Formula  Symmetry  System  Theory  Result  experiment
cubic BaYAg4  F-43m  -  r²SCAN  mass density 7.705 g/cm3; ⟨dNN⟩ 3.072 angstrom; length of lattice vector a 8.277 angstrom; average nearest-neighbor distance at the 6-coordinate Ag site 2.926 angstrom  -
rhombohedral CoIn2PbO6  R3  -  r²SCAN  mass density 7.827 g/cm3; ⟨dNN⟩ 2.104 angstrom; length of lattice vector a 5.484 angstrom; lattice parameter c 14.46 angstrom; average nearest-neighbor distance at the 6-coordinate Pb site 2.224 angstrom  -
cubic YB6  Pm-3m  -1% (110) biaxial strain  r²SCAN  mass density 3.776 g/cm3; ⟨dNN⟩ 1.812 angstrom; shortest B–neighbor distance in the first coordination shell 1.609 angstrom; longest B bond length in the first coordination shell 1.743 angstrom; out-of-plane strain normal to (110) 0.827 %  unstrained YB6 (CaB6 type, Pm-3m): density = 3.67 g/cm³
tetragonal BaLa2CaS5  I4/mcm  -  r²SCAN  mass density 4.248 g/cm3; ⟨dNN⟩ 2.772 angstrom; length of lattice vector a 8.064 angstrom; lattice parameter c 14.80 angstrom; average nearest-neighbor distance at the 4-coordinate Ca site 2.570 angstrom  -
Ba2Mg2AsSbF2  P4mm  -  PBEsol  mass density 4.851 g/cm3; ⟨dNN⟩ 2.689 angstrom; length of lattice vector a 4.459 angstrom; lattice parameter c 9.604 angstrom; average nearest-neighbor distance at the 8-coordinate Mg site 2.967 angstrom  -
Cd6Ni2Pt  P-3m1  -  PBEsol  mass density 10.72 g/cm3; ⟨dNN⟩ 2.732 angstrom; length of lattice vector a 4.549 angstrom; lattice parameter c 8.529 angstrom; average nearest-neighbor distance at the 14-coordinate Ni site 2.981 angstrom  -
monoclinic CdBi2S4  C2/m  -  r²SCAN  mass density 6.213 g/cm3; ⟨dNN⟩ 2.631 angstrom; length of lattice vector a 13.15 angstrom; unit-cell parameter b 3.994 angstrom; lattice parameter c 14.91 angstrom; conventional unit-cell parameter β 115.9 degrees  a = 13.12, b = 3.986, c = 14.623 Å (single crystal, 296.2 K, single-crystal X-ray diffraction, on the paper's own axes)
Ti3Br2Cl4  P3m1  -  HSE06+D3  mass density 3.987 g/cm3; ⟨dNN⟩ 2.486 angstrom; length of lattice vector a 3.283 angstrom; lattice parameter c 19.86 angstrom; average nearest-neighbor distance at the 6-coordinate Ti site 2.487 angstrom  -
Cs2LiRuC6N6  Fm-3m  -  PBEsol  mass density 2.900 g/cm3; ⟨dNN⟩ 1.618 angstrom; length of lattice vector a 10.67 angstrom; average nearest-neighbor distance at the 6-coordinate Ru site 2.006 angstrom  -
trigonal CsHgAlF6  P312  -  HSE06  mass density 4.508 g/cm3; ⟨dNN⟩ 2.010 angstrom; length of lattice vector a 5.688 angstrom; lattice parameter c 6.238 angstrom; average nearest-neighbor distance at the 6-coordinate Al site 1.822 angstrom  -
orthorhombic Mn3Pd2Ni  Imma  -  r²SCAN  mass density 8.507 g/cm3; ⟨dNN⟩ 2.601 angstrom; length of lattice vector a 4.210 angstrom; unit-cell parameter b 6.406 angstrom; lattice parameter c 12.63 angstrom; average nearest-neighbor distance at the 12-coordinate Mn site 2.756 angstrom  -
cubic YPtSn  F-43m  -  PBEsol  mass density 9.448 g/cm3; ⟨dNN⟩ 2.843 angstrom; length of lattice vector a 6.566 angstrom; average nearest-neighbor distance at the 4-coordinate Y site 2.843 angstrom  -
rhombohedral Mg4RhPd2Ag  R-3m  -  r²SCAN  mass density 6.805 g/cm3; ⟨dNN⟩ 2.688 angstrom; length of lattice vector a 4.478 angstrom; lattice parameter c 21.96 angstrom; average nearest-neighbor distance at the 14-coordinate Pd site 2.926 angstrom  -
tetragonal Rh4Co5  I4/mmm  -  r²SCAN  mass density 10.39 g/cm3; ⟨dNN⟩ 2.566 angstrom; length of lattice vector a 7.922 angstrom; lattice parameter c 3.598 angstrom; average nearest-neighbor distance at the 12-coordinate Co site 2.602 angstrom  -
monoclinic ordered Ga2S0.5Se2.5  C2/m  -  r²SCAN  mass density 5.423 g/cm3; ⟨dNN⟩ 2.504 angstrom; length of lattice vector a 16.00 angstrom; unit-cell parameter b 3.695 angstrom; lattice parameter c 7.586 angstrom; conventional unit-cell parameter β 105.5 degrees  -
hexagonal Ti4PbSb  P-6m2  -  r²SCAN  mass density 7.758 g/cm3; ⟨dNN⟩ 2.768 angstrom; length of lattice vector a 4.785 angstrom; lattice parameter c 5.618 angstrom; average nearest-neighbor distance at the 11-coordinate Pb site 2.958 angstrom  -